DFT results

In the lab, Al (Fm-3m) shows a volume of 16.60 Å³/atom (diffraction). LDA gives dhcp aluminium an average volume per atom of 16.0 Å³ per atom.
PET-OMAD-S (machine-learned potential) predicts that GaBAs2 (space group P3m1) has an average volume per atom of 17.9 Å³ per atom.
LDA gives TiSiN2O (space group Cm) a hole effective mass (harmonic mean over directions) of 1.333 m0.
MACE-MPA-0 (machine-learned potential) gives KCu2AuO2 (space group Imm2) a ΔH_f of -0.48 eV atom⁻¹.
As measured, Cu (Fm-3m) has a C44 of 75.4 GPa (cubic, single crystal, 298 K), a Poisson's ratio of 0.33 (fcc, polycrystal), a longitudinal speed of sound of 5.01 km/s (approximate), a transverse speed of sound of 2.27 km/s (298 K) and a Debye temperature of 330 K (single crystal, from elastic constants, from literature single-crystal elastic constants). GGA-PBE predicts that Cu (space group Fm-3m) has a C44 of 78.80 GPa, a Poisson's ratio (Voigt–Reuss–Hill average) of 0.338, a v_L (polycrystal) of 4.852 km s⁻¹, a shear sound speed (polycrystalline) of 2.400 km s⁻¹ and a Θ_D (elastic) of 350.4 K.
LDA predicts that AlP5N6 (space group P-6m2) has a theoretical band gap of 0.00 eV.
MACE-MPA-0 (machine-learned potential) gives Nb5SiC6 (space group P31m) (remark: without LO-TO splitting) a maximum zone-center phonon frequency (no LO-TO splitting) of 538 cm⁻¹.
GGA-PBEsol gives Zr3Mo2AlN6 (space group P3m1) (+3% uniaxial strain along [0001], other dimensions held) a theoretical band gap of 0.00 eV.